We ran hybrid DFT (HSE06) on Ba2BiTaO6 (R-3) and found that its calculated largest energy gap near the Fermi level is 3.616 eV and its calculated energy gap between occupied and unoccupied states is 3.616 eV. Experimentally, Ba2BiTaO6 (R-3) has a band gap of 3.2 eV (film, 40 nm, optical absorption). We ran r2SCAN+rVV10 on orthorhombic AgCNS (Pnnm, No. 58) and found that its calculated largest energy gap near the Fermi level is 2.660 eV and its calculated energy gap between occupied and unoccupied states is 2.660 eV. Experiment gives AgCNS (C2/c) a band gap of 3.4 eV (powder, nanostructure, diffuse reflectance).